r²SCAN predicts that Nb4MoSi3 in I4/mcm, #140 has a volume of 15.6 Å³/atom.
PET-OMat-S (machine-learned potential) gives WVPd4 in P4/mmm a volume of 15.0 Å³/atom.
r²SCAN gives AgC2N3 in Pnma (at 2 GPa) a volume of 13.2 Å³/atom. In experiments on AgC2N3 (Pnma) at ambient pressure, the volume is 14.53 Å³/atom (diffraction).
HSE06 predicts that In5Ga3P4As4 in Cm (+0.5% biaxial strain in the (010) plane) has a volume of 25.1 Å³/atom.
GGA-PBEsol gives Fe2CoMn3 in P2/m, #10 (at a pressure of 4 GPa) a volume of 10.0 Å³/atom.
r²SCAN predicts that Al3PAs2 in I-4m2, #119 has a volume of 22.0 Å³/atom.
rev-vdW-DF2 predicts that Mg2Sn5ZnO8 in P4mm, #99 has a volume of 16.5 Å³/atom.
BEEF-vdW gives C5H10N2NiO8 in P-1, #2 a volume of 9.9 Å³/atom. Experiment gives C5H10N2NiO8 (P-1) a volume of 9.37 Å³/atom (200 K, diffraction).
GGA-PBEsol gives MgLa3N in Pmmm, #47 a volume of 26.8 Å³/atom.
HSE06 predicts that TaCr7 in I4/mmm, #139 (at a pressure of 6 GPa) has a volume of 11.7 Å³/atom.
r2SCAN+D3(BJ) gives C14H12N2S4 in P-1, #2 (at a pressure of 2 GPa) a volume of 9.9 Å³/atom.
LDA predicts that SrPd2CdAl in I-4m2, #119 has a volume of 20.2 Å³/atom.